With DFT (r2SCAN), we obtain for ScRhPtSn (No. 119) (+4.5% biaxial strain in (110), no Poisson relaxation) a mean distance to the nearest neighbour of 2.933 Å, a shortest distance from Sc to its first shell of neighbours of 2.933 Å and a longest distance from Sc to its first shell of neighbours of 3.120 Å.
Calculations on C₁₈H₄Cl₄As₄S₄ (No. 2) (+3% [001] uniaxial strain, lateral dimensions fixed) with r2SCAN+D3(BJ) (remark: doubtful) yield a hole mass (harmonic mean over directions) of 2.946 m_e.
With DFT (r2SCAN), we obtain for RbTiBr₃ (No. 194) (remark: doubtful: it relaxed to a cell whose proportions differ from the given one's by over 8%) a net magnetic moment of 0.40 μB/atom.
With DFT (r2SCAN), we obtain for Hf3ZrFe4 (P4/mmm) a formation energy of -0.13 eV/atom.
With hybrid DFT (HSE06), we obtain for InGa5AsSb5 (P3m1) (+2.4% uniaxial strain along [0001]) a calculated smallest direct gap of 0.422 eV.
With DFT (r2SCAN), we obtain for MnFe₃Te₄ (No. 111) (remark: doubtful) a formation energy of -0.14 eV/atom.
With AM05, we obtain for Ni₅In₂Bi (No. 139) (remark: doubtful: it includes the strain energy of another functional's geometry) a formation energy of 0.15 eV/atom.
Calculations on NbCr3C4 (Pm-3m) with PET-OMat-S (machine-learned potential) yield a lowest optical phonon at the zone centre (negative if imaginary) of -80.89 cm⁻¹.
In the lab, unstrained C24H56BiI9N4 (P-1) shows an optical gap of 1.58 eV (absorption onset). Calculations on C24H56BiI9N4 (P-1) (+1.5% uniaxial strain along [010]) with DFT (r2SCAN) yield a calculated smallest direct gap of 2.264 eV.
With DFT (LDA), we obtain for a sheet of CdI2 a hole mass (harmonic mean over directions) of 0.606 m_e.
With MACE-MPA-0 (machine-learned potential), we obtain for Ta₅VPt₂ (No. 115) a volume of 16.8 Å³/atom.
With hybrid DFT (HSE06), we obtain for calcium thiosilicate (Ca₂SiS₄) (No. 11) a mean distance from the Ca site to its 6 nearest neighbours of 2.908 Å.
With DFT (LDA), we obtain for H₆InGaN₂F₆ (No. 8) a mean electron effective mass of 0.56 m_e.
With r2SCAN+D3(BJ), we obtain for tetrafluorobenzene (C₆H₂F₄) (No. 14) a formation energy of -0.70 eV/atom.
Calculations on CrBiTe₂ (No. 166) with SevenNet-l3i5 (machine-learned potential) yield a volume of 29.6 Å³/atom.
With rMS-RPBEl, we obtain for CdIr2Ga2 (P4/mbm) a volume of 15.4 Å³/atom.